Simulation summary

We ran r²SCAN+SOC on rhombohedral SrAl2P2 [#166] and found that its hole mass (harmonic mean over directions) is 0.216 m_e.
We ran SG4 on orthorhombic Y2GeO5 [#36] (remark: doubtful) and found that its hole mass (harmonic mean over directions) is 1.671 m_e.
We ran PBEsol+D3(BJ) on rhombohedral Rb2Li2SrP2 [#166] (remark: doubtful: it includes the strain energy of another functional's geometry) and found that its formation energy is -0.64 eV/atom.
When SiBr3 [R-3] is calculated with r²SCANh, the calculated smallest direct gap is 5.402 eV.
When MgTiF6 [Fm-3m] is calculated with r²SCAN0, the calculated band gap is 8.07 eV.
When As2Se3 [P-3m1] (+0.8% biaxial strain in the (0001) plane) is calculated with HSE06+D3, the volume is 23.4 Å³/atom. As measured, unstrained As2Se3 (P21/c) has a volume of 25.62 Å³/atom (diffraction).
When TaCo [Pm-3m] is calculated with DFT-LDA (remark: not the ground state; doubtful), the volume is 13.5 Å³/atom.
We ran r2SCAN meta-GGA on AlB2P2As [I-4m2] (+3% biaxial strain in the (100) plane, other dimensions held) and found that its energy relative to the unstrained cell is 26.28 meV/atom and its mean in-plane stress, positive in tension is 8.796 GPa.
We ran HISS+SOC on cubic MgY3C [#221] (uniaxial strain ∥ [110]: +3%) and found that its volume is 25.3 Å³/atom.
We ran DFT (PBEsol) on hexagonal YNiSi [#187] (in the unit cell of YAuSi) and found that its resistivity times mean free path, ρλ (mean over directions) is 12.10 10⁻¹⁶ Ω m², its resistivity times mean free path, ρλ (in the basal plane) is 16.03 10⁻¹⁶ Ω m² and its resistivity times mean free path, ρλ (along c) is 8.119 10⁻¹⁶ Ω m².
We ran r2SCAN meta-GGA on trigonal CsRb2I3 [#164] and found that its mean electron effective mass is 0.35 m_e.
We ran r²SCAN+D3(BJ)-ATM on tetragonal Cs2TaOI4Br [#107] and found that its mean electronic relative permittivity is 3.716 and its long-wavelength refractive index (mean over directions) is 1.928.
We ran PBEsol+SOC on trigonal Ti2PtS4Se2 [#156] and found that its calculated band gap is 0.00 eV.
We ran PET-MAD-S 1.6 (machine-learned potential) on cubic Ti4BN3 [#221] and found that its shear modulus (Hill average) is 175.0 GPa, its Young's modulus (Hill average) is 426.4 GPa, its elastic constant C11 is 540.8 GPa, its elastic constant C12 is 107.9 GPa, its elastic constant C44 is 151.8 GPa and its Poisson's ratio (Hill average) is 0.218.
When MgBi2O6 [P42/mnm] (+1% uniaxial strain along [001]) is calculated with DFT (PBEsol) (remark: without LO-TO splitting), the highest zone-center phonon frequency is 640 cm-1.
When orthorhombic HfTaSi [#46] is calculated with SOGGA, the volume is 16.8 Å³/atom.
When C3IN [P21/m] (at 1.5 GPa) is calculated with rVV10 (remark: without LO-TO splitting), the highest zone-center phonon frequency is 2236 cm-1.
We ran r2SCAN meta-GGA on trigonal Pb3Ge2Sn [#156] and found that its volume is 34.1 Å³/atom.
We ran DFT (PBEsol) on tetragonal SrPdCuGe2 [#119] and found that its formation energy is -0.56 eV/atom.
We ran PBEsol+DMFT on hexagonal CoMoN2 [#194] and found that its largest lasting moment of a d shell in the paramagnet is 2.752 μB and its largest instantaneous moment of a d shell is 2.803 μB.
When AgYS2 [I41/amd] is calculated with DFT (PBEsol) (remark: without LO-TO splitting), the highest zone-center phonon frequency is 298 cm-1.
We ran PBE0-1/3 on AlVO4 [F-43m] (remark: without LO-TO splitting) and found that its highest zone-center phonon frequency is 1104 cm-1.
When orthorhombic Ga3AlP3Sb [#38] is calculated with r2SCAN meta-GGA, the volume is 22.3 Å³/atom.
We ran r2SCAN meta-GGA on hexagonal Li6InSn [#187] and found that its density is 3.053 g/cm³, its mean distance to the nearest neighbour is 2.893 Å, its lattice constant a is 5.982 Å, its lattice constant c is 4.830 Å and its mean distance from the Li site to its 12 nearest neighbours is 2.987 Å.
We ran HSE06 hybrid DFT on monoclinic Na2Be2AsP [#12] and found that its bulk modulus is 51 GPa.
We ran PET-OMat-S (machine-learned potential) on Y2Ni4SnSi3 [Amm2] and found that its formation energy is -0.74 eV/atom.
When tetragonal TiSe2 [#136] is calculated with HSE06 hybrid DFT, the lowest optical phonon at the zone centre (negative if imaginary) is -67.19 cm⁻¹.
We ran BEEF-vdW on orthorhombic IrPtGeSi [#31] and found that its formation energy is -0.51 eV/atom.
We ran MS-B86bl on tetragonal Pd2PtSn [#123] and found that its density of states within about 0.2 eV of the Fermi level is 0.264 states/eV per atom and its mean Fermi velocity is 3.272 10⁵ m/s.
When monoclinic Cu2CrAlO4 [#12] is calculated with mBEEF, the largest spin moment on one atom is 2.851 μB.
When Ag2CdGeS2Se2 [Fmm2] is calculated with PBEsol+D3(BJ) (remark: doubtful: it includes the strain energy of another functional's geometry), the formation energy is -0.22 eV/atom.
When rhombohedral Sr3Ca3SnS8 [#166] (uniaxial strain ∥ [11-20]: -3%) is calculated with DFT (PBEsol) (remark: doubtful), the static dielectric constant is 11.0.